Calculated properties

## Tl6SeI4 (P4/mnc)
revPBE results
remark: it relaxed far from the starting structure
heat of formation: -0.64 eV/atom
experimental value: formation enthalpy -609.7 kJ/mol (298 K, EMF)

## AlPd2 (Pnma)
r2SCAN+D4 results
heat of formation: -0.84 eV/atom

## ZrSe3 (P21/m)
DFT (PBEsol) results
heat of formation: -1.09 eV/atom

## tetragonal WSi2
HSEsol results
heat of formation: -0.43 eV/atom
experimental value: formation enthalpy -94.1 kJ/mol (298 K)

## tetragonal VNdO4
revTPSS results
heat of formation: -2.98 eV/atom

## delta3-MoN
OFR2 results
heat of formation: -0.59 eV/atom
experimental value: MoN (phase not stated): formation enthalpy -70 kJ/mol

## ZnCs2Ge3Te8 (P212121)
HSE06 hybrid DFT results
heat of formation: -0.50 eV/atom

## Ga2Y (P6/mmm)
HSE06+D3 results
heat of formation: -0.82 eV/atom
experimental value: formation enthalpy -204.3 kJ/mol (powder, high-temperature direct synthesis calorimetry)

## MnCsBr3 (P63/mmc)
revPBE+D3 results
remark: D3 may have made this false
heat of formation: -1.29 eV/atom

## CrP4 (C2/c)
revPBE+D3 results
heat of formation: -0.42 eV/atom

## spinel CdCr2Se4 (Fd-3m)
r2SCAN meta-GGA results
heat of formation: -0.84 eV/atom

## pyrite-type RhSe2 (Pa-3)
PBE0 results
heat of formation: -0.52 eV/atom

## antiperovskite Ni3MgC
rVV10 results
heat of formation: -0.08 eV/atom

## Al2MgO4 spinel
revPBE results
heat of formation: -2.79 eV/atom
experimental value: formation enthalpy -553.1 kcal/mol, or -3.426 eV/atom (spinel, 298.15 K, equilibrium)

## BaCuB2O5 (C2)
PBE0 results
heat of formation: -2.35 eV/atom

## GaMnNi2 (Fm-3m)
MS2 results
heat of formation: -0.34 eV/atom
experimental value: formation enthalpy -119 kJ/mol, or -0.309 eV per atom (give or take 0.04, by high-temperature direct reaction calorimetry)

## rutile ZnF2 (P42/mnm)
HSEsol results
heat of formation: -2.51 eV/atom
experimental value: formation enthalpy -764.4 kJ/mol (298 K, fluorine bomb calorimetry)

## MnPb2O4 (P-421c)
r2SCAN+D4 results
heat of formation: -1.66 eV/atom

## gamma-CuI
PBE0 results
heat of formation: -0.39 eV/atom
experimental value: formation enthalpy -67.8 kJ/mol (298.15 K)

## Sc5Si3 (P63/mcm)
HSE06+D3 results
heat of formation: -0.92 eV/atom
experimental value: formation enthalpy -719.1 kJ/mol (solute-solvent drop calorimetry at 1473 K)

## monoclinic CuO (C2/c)
r2SCAN+D4 results
heat of formation: -0.78 eV/atom
experimental value: formation enthalpy -157.3 kJ/mol (tenorite, 298 K)

## L12 IrMn3
PET-OMATPES (a learned potential that was trained on r2SCAN), at its own relaxed structure and not DFT's results
heat of formation: -0.35 eV/atom

## K3Ta2AsS11 (Cc)
r2SCAN meta-GGA results
heat of formation: -0.98 eV/atom

## skutterudite IrSb3
DFT (PBEsol) results
heat of formation: -0.34 eV/atom
experimental value: formation enthalpy -182 kJ/mol (powder, high-temperature direct synthesis calorimetry)

## monticellite (MgCaSiO4) (Pnma)
PBE+D3 results
heat of formation: -3.04 eV/atom
experimental value: formation enthalpy -2251 kJ/mol (monticellite, 298 K)

## Au2Lu (I4/mmm)
AM05 results
heat of formation: -0.84 eV/atom

## TiN
DFT (PBE) results
heat of formation: -1.71 eV/atom
experimental value: formation enthalpy -338 kJ/mol, or -1.75 eV/atom (cubic, 298 K)

## B27 FeB
RPBE results
heat of formation: -0.34 eV/atom
experimental value: formation enthalpy -73 kJ/mol (quoted from thermochemical reference data)

## RbH2PO4 (I-42d)
r2SCANh results
heat of formation: -1.96 eV/atom
experimental value: formation enthalpy -1562.9 kJ/mol (298 K)

## AlRe2 (I4/mmm)
HSE06, corrected for spin-orbit coupling results
heat of formation: -0.30 eV/atom

## half-Heusler HfPdSn (F-43m)
DFT (PBEsol) results
heat of formation: -0.76 eV/atom

## AgPdI3O9 (P-1)
optB88-vdW results
heat of formation: -0.40 eV/atom